Within PET-OMAD-S+D3(BJ) (machine-learned potential), Se in P3121 (remark: without LO-TO splitting) is found to have a highest-frequency Γ mode without LO–TO splitting of 215 cm^-1. In experiments on it, the highest zone-centre phonon is 233 cm⁻¹ (trigonal, vibrational spectroscopy). K2ZrWO6 in P4/mmm was studied in PET-OMat-S (machine-learned potential) (remark: without LO-TO splitting), where its highest-frequency Γ mode without LO–TO splitting equals 778 cm^-1. A sheet of BiSbSe₂Te was studied in PET-OMat-S+D3(BJ) (machine-learned potential) (remark: without LO-TO splitting), where its highest-frequency Γ mode without LO–TO splitting equals 193 cm^-1. Within MACE-MPA-0 (machine-learned potential), Mg4ZnSe5 in I4/m (remark: without LO-TO splitting) is found to have a highest-frequency Γ mode without LO–TO splitting of 214 cm^-1. Within PBE, hexagonal Sc₂O₃ in P6/mmm (remark: without LO-TO splitting) is found to have a highest-frequency Γ mode without LO–TO splitting of 699 cm^-1. Measurements on Sc2O3 (Ia-3) find a highest zone-centre phonon of 669 cm⁻¹ (powder, Raman). α-SnO (under biaxial strain of -1% in the (001) plane) was studied in LDA (remark: without LO-TO splitting), where its highest-frequency Γ mode without LO–TO splitting equals 490 cm^-1. CuPt-ordered In₀.₅Ga₀.₅Sb was studied in WC (remark: without LO-TO splitting), where its highest-frequency Γ mode without LO–TO splitting equals 210 cm^-1. ceria (CeO₂) was studied in revPBE (remark: without LO-TO splitting), where its highest-frequency Γ mode without LO–TO splitting equals 410 cm^-1. Experimentally, it has a highest zone-centre phonon of 462 cm⁻¹ (cubic fluorite, powder, Raman spectroscopy).